Computed values

GaAl4As2Sb3 (space group Cm), (010) surface, 8.4 Å film
functional: r2SCAN+rVV10
ionisation energy: 5.3 eV

SrAg4Zn (space group P-6m2), Pd substituting for Ag (8-fold site), 1 in 24
functional: PBEsol
N(E) within ~0.4 eV of EF: 0.407 states/eV per atom

SrIn6Ga2 (space group P4/mmm), Tl substituting for Ga, 1 in 8
functional: r2SCAN+SOC
remark: doubtful: it includes the strain energy of another functional's geometry
ΔE_sub: 0.3 eV

isokite (CaMgPO4F)
functional: HISS
calculated largest gap near EF: 8.787 eV
calculated highest occupied to lowest unoccupied eigenvalue gap: 8.787 eV

Fe3O4 (space group Cmcm), Mo substituting for Fe (site 1 of 2), 1 in 18
functional: HSE06
remark: not the ground state; doubtful
net spin magnetic moment per cell: 76 μ_B
max. atomic spin moment ms: 4.144 μ_B

Sr3SbO6 (space group R-3)
functional: LDA
N(E) within ~0.4 eV of EF: 0.846 states/eV per atom

Ni2CuSn4 (space group #166)
functional: LDA
V/N: 18 Å3/atom

Ca3Pd2Au (space group P4/mmm)
functional: r2SCAN+SOC
remark: doubtful: it includes the strain energy of another functional's geometry
formation energy per atom: -0.7 eV per atom

Sc5SbSe5 (space group C2/m), (100) surface, 17.3 Å film
functional: PBEsol
vacuum work function: 3.8 eV

Ti2Ag (space group #139), Pb atom occupying an Ag lattice site, 1 out of 9
functional: r2SCAN
N(E) within ~0.4 eV of EF: 0.813 states/eV per atom

Pd5AuAs (space group #123), Pt atom occupying a Pd lattice site (11-fold site), 1 out of 20
functional: SevenNet-0 (machine-learned potential)
ΔE_sub: 0.1 eV

platinum(II) sulfide (space group #131), Si atom occupying a S lattice site, 1 out of 16
functional: SCAN+rVV10
remark: doubtful: it includes the strain energy of another functional's geometry
ΔE_sub: 2.1 eV

Hf2Ge (space group #140), Cu atom occupying a Ge lattice site, 1 out of 8
functional: HSE06
N(E) within ~0.4 eV of EF: 0.454 states/eV per atom

Y2PtAl6Ge4 (space group #166), neutral Pt vacancy, 52 atoms/cell
functional: r2SCAN
N(E) within ~0.4 eV of EF: 0.233 states/eV per atom

Fr2ThI6 (space group #164), (10-10) face, 21.8 Å slab
functional: TASK
electron affinity (EA): 2.0 eV

Li2O (space group Fm-3m), Be substituting for Li, 1 in 32
functional: CAM-B3LYP
remark: doubtful
calculated largest gap near EF: 8.501 eV
net spin magnetic moment per cell: 0.000 μ_B
max. atomic spin moment ms: 0.000 μ_B
lab value: undoped Li2O (Fm-3m): optical gap = 6.6 eV (optical absorption)